compound, symmetry, case, experiment, method, result
Gd2O3, Ia-3, -, volume = 15.70 Å³/atom (diffraction), r2SCAN+rVV10, volume 15.6 Å³ per atom
monoclinic CrCl3, -, using the Hubbard-U-corrected r2SCAN-rVV10 structure, "optical gap = 3.1 eV (monoclinic layered, optical transmission)", B3LYP, calculated band gap 4.10 eV
BaZnF4, Cmc21, -, -, PBE+D3, electronic permittivity 2.51
HoNiSb, F-43m, -, -, optB86b-vdW, formation energy -0.93 eV per atom
NaCl-type YbAs, -, -, ordered moment = 0.82 μB (for Yb), r2SCAN+D3, spin moment of Yb 0.48 μB
Ti2InC MAX phase, -, -, -, revPBE+D3, formation energy -0.72 eV per atom
ZB InAs, -, -, zone-centre TO phonon = 217 cm⁻¹ (300 K), "PBEsol, harmonic, on the crystal relaxed again in that", TO phonon at Γ 209 cm⁻¹
skutterudite LaOs4Sb12, -, -, -, rev-vdW-DF2, magnetic moment 0.00 μB per atom